Calculated properties

r2SCAN predicts that In4Sb2S9 (space group P-3c1) has an average volume per atom of 23.5 Å^3/atom.

r2SCAN gives praseodymium oxysulfide (Pr2O2S) (space group P-3m1) an average volume per atom of 19.2 Å^3/atom.

r²SCAN+rVV10 gives WMoSe3S (space group P-6m2) an average volume per atom of 20.0 Å^3/atom.

r2SCAN predicts that MgZn2WN4 (space group I-42m) has an average volume per atom of 12.4 Å^3/atom.

r2SCAN gives Mg2ZnS3 (space group Cc) an average volume per atom of 21.6 Å^3/atom.

r²SCAN+rVV10 predicts that CuPdF4 (space group P21/c) has an average volume per atom of 12.7 Å^3/atom.

r²SCAN+U+rVV10 gives MnSb2F12 (space group P-1) an average volume per atom of 13.3 Å^3/atom. Experiment gives it a volume of 14.37 Å³/atom (diffraction).

r²SCAN+rVV10 predicts that leiteite (zinc metaarsenite) has an average volume per atom of 14.1 Å^3/atom. Experimentally, ZnAs2O4 (P21/c) has a volume of 14.33 Å³/atom (diffraction).

r2SCAN gives MnInCr4Se8 (space group F-43m) an average volume per atom of 22.5 Å^3/atom.

r2SCAN predicts that SrSc3(BO3)4 (space group R32) has an average volume per atom of 11.3 Å^3/atom.

r2SCAN gives Ba2SrMoO6 (space group C2/m) an average volume per atom of 15.8 Å^3/atom.

r²SCAN+U predicts that Ba3Fe3NbSi2O14 (space group P321) has an average volume per atom of 14.5 Å^3/atom.

r²SCAN+U predicts that NaCrF6 (space group Pnma) has an average volume per atom of 13.1 Å^3/atom.

r2SCAN predicts that KBaAsO4 (space group Pnma) has an average volume per atom of 16.9 Å^3/atom.

r2SCAN gives tin thiohypodiphosphate (Sn2P2S6) (space group Pc) an average volume per atom of 24.7 Å^3/atom. When Sn2P2S6 (Pc) is measured, the volume is 22.86 Å³/atom (diffraction).

r2SCAN predicts that MgHgS2 (space group Pmc21) has an average volume per atom of 24.3 Å^3/atom.

r²SCAN+U gives FeTe6O13 (space group P-1) an average volume per atom of 14.6 Å^3/atom.

r²SCAN+rVV10 predicts that Ca3As2P (space group P-62m) has an average volume per atom of 25.2 Å^3/atom.

r2SCAN gives CuScSnSe2S (space group Cmcm) an average volume per atom of 20.9 Å^3/atom.

r2SCAN predicts that La2WN4 (space group Fddd) has an average volume per atom of 17.1 Å^3/atom.

r2SCAN gives MgSO4 (space group Pnma) an average volume per atom of 11.4 Å^3/atom. When MgSO4 (Pnma) is measured, the volume is 11.39 Å³/atom (300 K, diffraction).

r²SCAN+U gives Ga2V4O9 (space group C2/c) an average volume per atom of 10.0 Å^3/atom.

r²SCAN+rVV10 predicts that GeAsS (space group Pnna) has an average volume per atom of 24.2 Å^3/atom.

r²SCAN+U predicts that SrCoTeO6 (space group C2) has an average volume per atom of 13.3 Å^3/atom.

r2SCAN gives DyRu2SiC (space group Cmcm) an average volume per atom of 14.9 Å^3/atom.

r2SCAN gives Pd2As (space group Cmc21) an average volume per atom of 15.7 Å^3/atom. As measured, it has a volume of 14.98 Å³/atom (diffraction).

r²SCAN+rVV10 gives Sn(SO4)2·2H2O (space group P21/c) an average volume per atom of 10.5 Å^3/atom. Measurements on it find a volume of 10.86 Å³/atom (293 K, diffraction).

r²SCAN+U predicts that CoPtO2 (space group R-3m) has an average volume per atom of 10.3 Å^3/atom.

r2SCAN predicts that CuRh(SO4)2 (space group C2/m) has an average volume per atom of 11.5 Å^3/atom.

r2SCAN gives CdPt3O6 (space group Cmmm) an average volume per atom of 11.7 Å^3/atom.

r2SCAN predicts that FrLaF4 (space group Pnma) has an average volume per atom of 18.7 Å^3/atom.

r²SCAN+rVV10 predicts that AuPS4 (space group P-1) has an average volume per atom of 25.5 Å^3/atom. As measured, it has a volume of 26.50 Å³/atom (diffraction).